Simulation summary

Q: What does DFT (r2SCAN) give for Cl_O in tetragonal Cr₂MgO₄ [I4₁/amd, no. 141] (1 in 16) (remark: doubtful)?
A: The total spin magnetic moment of the cell is 0.292 μB and the highest spin moment of any atom is 2.587 μB.

Q: What does MACE-MPA-0 (machine-learned potential) give for rhombohedral CNb₂O(101̄0) [R3̄m, no. 166] (3.7 Å film)?
A: The surface formation energy is 2.0 J m⁻².

Measurements on GaTe (C2/m) find a volume of 29.94 Å³/atom (diffraction).
Q: What does PBE+D3(BJ) give for epsilon-GaTe [P6̄m2, no. 187]?
A: The cell volume per atom is 30 Å³ per atom.

Q: What does DFT (PBE) give for As_P (site 3 of 6) in monoclinic AlIn₅P₆ [Pm, no. 6] (1 in 12)?
A: The unit-cell edge length a is 7.232 Å, the unit-cell parameter b is 4.173 Å, the cell parameter along the c axis is 10.22 Å, the doped-site bond distance d_avg, averaged over the 4 nearest neighbours is 2.632 Å and the relative change in mean atomic volume is 0.926 %.

Task: estimate the PET-OMAD-S (machine-learned potential) result for the (11-20) surface of Hg4CdSeTe4 [R3m] (4.6 Å film).
Answer: surface formation energy 0.1 J m⁻²

Experiment gives bulk NiAl (CsCl structure, Pm-3m) a band gap of 0 eV (metallic, no gap).
Q: What does optB88-vdW give for the (110) surface of B2 NiAl [Pm-3m] (8.2 Å film)?
A: The calculated band gap E_g is 0.0 eV.

Task: estimate the revTPSS result for Se_P (site 3 of 3) in orthorhombic AsIn₃P₂ [Pmm2, no. 25] (1 in 8).
Answer: calculated energy of the lowest unoccupied state relative to the highest occupied state 0.000 eV

Task: estimate the DFT (PBEsol) result for trigonal In₃P₂Sb(112̄0) [P3m1, no. 156] (8.6 Å film).
Answer: ionisation energy 4.9 eV

Q: What does PBE+D3(BJ) give for hexagonal HgKSb [P6̄m2, no. 187]?
A: The electronic density of states near the Fermi level (within about 0.4 eV) is 0.077 states/eV per atom.

Task: estimate the DFT (PBEsol) result for monoclinic FLi₂MnO₂(010) [Cc, no. 9] (4.4 Å film).
Answer: average nearest-neighbor distance 1.858 Å, slab thickness between the outermost nuclei 2.928 Å and shortest interatomic distance 1.729 Å

Task: estimate the PET-OMat-S (machine-learned potential) result for Fe_Rh (4-fold site) in hexagonal As₄MgRh₆ [P6̄m2, no. 187] (1 in 18).
Answer: substitutional energy 0.9 eV

Task: estimate the rev-vdW-DF2 result for orthorhombic NbPSe(100) [Immm, no. 71] (8.6 Å film).
Answer: work function φ 5.0 eV

Task: estimate the PW91 result for rhombohedral AlCdInO₄(112̄0) [R3m, no. 160] (5.0 Å film).
Answer: ionisation energy 5.6 eV

Q: What does DFT (PBE) give for a neutral Ag vacancy in AgAl [P-6m2] (36-atom cell)?
A: The average outward displacement of the defect's nearest neighbors is -0.062 Å and the displacement d_max of the most displaced host atom is 0.091 Å.

Q: What does DFT (r2SCAN) give for Zr substituting for Nb in VTaNbC3 [P3m1] (1 in 4)?
A: The unit-cell edge length a is 3.126 Å, the cell parameter along the c axis is 7.535 Å, the doped-site bond distance d_avg, averaged over the 6 nearest neighbours is 2.273 Å and the relative change in mean atomic volume is 1.346 %.

As measured, Si (Fd-3m) has a bulk modulus of 98.8 GPa (300 K).
Q: What does SevenNet-l3i5 (machine-learned potential) give for Si-I?
A: The bulk modulus K is 92 GPa.

In experiments on bulk Pd (Fm-3m), the band gap is 0 eV (a metal, no gap).
Task: estimate the revPBE result for face-centered cubic Pd(111) (18.2 Å film).
Answer: calculated band gap E_g 0.0 eV

Task: estimate the DFT (PBE) result for the (100) surface of In2O3 [C2/m] (19.3 Å film).
Answer: surface formation energy 0.5 J m⁻²

Task: estimate the DFT (r2SCAN) result for neutral Va_Zr in cubic ordered Hf₀.₂₅Zr₀.₇₅C [Pm3̄m, no. 221] (32-atom cell, from the pure elements).
Answer: formation energy E_f 9.5 eV

Q: What does DFT (r2SCAN) give for tetragonal GaSnTe₂ [P4/mmm, no. 123]?
A: The electronic density of states near the Fermi level (within about 0.2 eV) is 0.478 states/eV per atom and the ⟨v_F⟩ is 6.623 10⁵ m/s.

Q: What does DFT (PBEsol) give for rhombohedral GeHfO₆Zn₂ [R3, no. 146]?
A: The total (electronic + ionic) dielectric constant is 24.

Task: estimate the DFT (PBEsol) result for tetragonal AsIn₄NP₂ [P4̄2m, no. 111].
Answer: formation energy from the elements 0.0 eV per atom

Task: estimate the PW91 result for neutral Oᵢ in wurtzite AlP [P6₃mc, no. 186] (48-atom cell, P-rich) (remark: doubtful: it includes the strain energy of another functional's geometry).
Answer: formation energy E_f -1.6 eV

Task: estimate the DFT (PBEsol) result for neutral Va_Pb (site 2 of 2) in monoclinic Pb₄Se₅Sn [C2/m, no. 12] (30-atom cell, from the pure elements).
Answer: formation energy E_f 1.9 eV

Q: What does PBE+D3(BJ) give for a sheet of rhombohedral Sb2Se3 [R-3m] (2 layers)?
A: The cleavage energy E_cl is 0.4 J m⁻².

Q: What does WC give for trigonal C₂HfSi(112̄0) [P3m1, no. 156] (6.7 Å film) (remark: doubtful: it includes the strain energy of another functional's geometry)?
A: The surface formation energy is 1.7 J m⁻².

Task: estimate the MACE-MPA-0 (machine-learned potential) result for neutral Va_Pb in rhombohedral PbSi₆Sn [R3m, no. 160] (32-atom cell, from the pure elements).
Answer: formation energy E_f 0.4 eV

Q: What does rev-vdW-DF2 give for famatinite Cu3SbS4 [I-42m]?
A: The electronic density of states near the Fermi level (within about 0.4 eV) is 0.299 states/eV per atom.

Q: What does PBE+D3(BJ) give for monoclinic AlLiS₂ [C2, no. 5]?
A: The cell volume per atom is 18 Å³ per atom.

When BN (cubic, F-43m) is measured, the electron affinity is -0.3 eV.
Q: What does DFT (PBEsol) give for c-BN(110) (11.5 Å film)?
A: The E_vac − E_CBM is 4.3 eV.

Q: What does DFT (r2SCAN) give for orthorhombic ordered Ta₀.₂₅Nb₀.₇₅N(100) [Imm2, no. 44] (5.9 Å film) (remark: doubtful: it includes the strain energy of another functional's geometry)?
A: The surface formation energy is 2.8 J m⁻².

Q: What does DFT (r2SCAN) give for tetragonal As₄MgSi₂Zn [I4̄, no. 82]?
A: The unit-cell edge length a is 5.741 Å and the cell parameter along the c axis is 10.89 Å.